DFT results

Formula; Space group; System; expt.; Theory; Remark; Result
KNa2Au3SbP; R3m; +1.6% biaxial strain in the (0001) plane; -; PET-OMat-S (machine-learned potential); without LO-TO splitting; highest Γ-point phonon frequency 320 1/cm
bixbyite Ga2O3; -; pressurized to 1.5 GPa; Ga2O3 (C2/m) at ambient pressure: volume 10.44 Å³/atom (273 K, diffraction); GFN1-xTB (tight binding); -; atomic volume 11 Å³ per atom
cubic Li2IrSb; F-43m; -; -; DFT-PBEsol; -; "lowest q = 0 optical phonon frequency ν_opt (minus sign if imaginary) 149.7 1/cm; λep 0.635; electronic mean free path ℓ at 300 K 5.639 nm"
NiPtAl2; P4/mmm; +1.6% uniaxial strain along [001]; -; DFT-PBEsol; -; lowest q = 0 optical phonon frequency ν_opt (minus sign if imaginary) 101.3 1/cm
trigonal Cs2LiIrBr6; P-3m1; -; -; DFT-PBEsol; -; "lowest q = 0 optical phonon frequency ν_opt (minus sign if imaginary) 39.17 1/cm; average ε∞ 3.707; zero-frequency electronic refractive index (directional average) 1.925; double refraction (ne − no) -0.011"
orthorhombic TiNb2MoN4; Pmm2; -; -; rev-vdW-DF2; -; atomic volume 10 Å³ per atom
monoclinic Sc2VC2; C2/c; -; -; N12; -; formation energy from the elements -0.5 eV/atom
orthorhombic MgTi2Pt2; Immm; using the MgSc2Pt2 cell parameters; -; revTPSS; -; "density of states within about 0.2 eV of the Fermi energy 1.026 states/eV per atom; electron spin polarization in an energy window around EF 21.78 %; largest single-site spin moment (m_max) 0.399 μ_B"
orthorhombic In4AlN3Sb2; Imm2; -; -; DFT-HSE06; -; formation energy from the elements 0.0 eV/atom
tetragonal Sc8Si5C; I-4; -; -; HSE12; -; density of states within about 0.4 eV of the Fermi energy 0.255 states/eV per atom
monoclinic K2CaTiS4; P2/m; -; -; vdW-DF2; -; formation energy from the elements -1.8 eV/atom
trigonal Mg3AuCu2; P-3m1; -; -; PET-OMat-S (machine-learned potential); without LO-TO splitting; highest Γ-point phonon frequency 264 1/cm
beta-Nb2C; P-31m; -; -; optB88-vdW; -; density of states within about 0.4 eV of the Fermi energy 0.519 states/eV per atom
Pb4Te2Br3Cl; Cm; -; -; rVV10; -; electron effective mass m* 0.22 mₑ
NaN3; R-3m; -; -; DD-r2SCANH; -; theoretical Eg (direct) 8.330 eV
8H-ZnS; P6_3mc; under biaxial strain of -1.2% in the (10-10) plane; -; HISS; -; lowest q = 0 optical phonon frequency ν_opt (minus sign if imaginary) 34.50 1/cm
tetragonal Pt2AuCu; P4mm; -; -; DFT-PBEsol; -; elastic Debye temperature θD 256.9 K
CdHg3S2Te2; R3m; -; -; DFT-PBEsol; -; incompressibility 48 GPa
orthorhombic MgCdZnO3; Imm2; -; -; DFT-PBEsol; -; "directional harmonic mean hole mass ⟨1/mh*⟩⁻¹ 0.547 mₑ; shear modulus (VRH average) 30.59 GPa; VRH-averaged elastic modulus E 84.68 GPa; Poisson's ratio (Voigt–Reuss–Hill average) 0.384; longitudinal wave velocity of the polycrystalline aggregate 5.552 km/s"
trigonal In2GaAlN4; P3m1; -; -; DFT-r2SCAN; -; lowest q = 0 optical phonon frequency ν_opt (minus sign if imaginary) 67.90 1/cm
triclinic MgCdSeS; P1; -; -; rMS-RPBEl; -; atomic volume 26 Å³ per atom
YOI; R-3m; -; -; HSE06+D3; -; theoretical Eg (direct) 3.345 eV
Ga2AlBi3; Pmm2; -; -; DFT-HSE06; doubtful: it includes the strain energy of another functional's geometry; formation energy from the elements 0.0 eV/atom
trigonal Be4CdZn3S8; P3m1; -; -; DFT-r2SCAN; -; "density ρ 3.546 g cm⁻³; mean nearest-neighbor separation 2.187 angstrom; a-axis length 3.648 angstrom; lattice parameter c 24.43 angstrom; mean distance between the sulfur site and the 4 closest atoms 2.259 angstrom"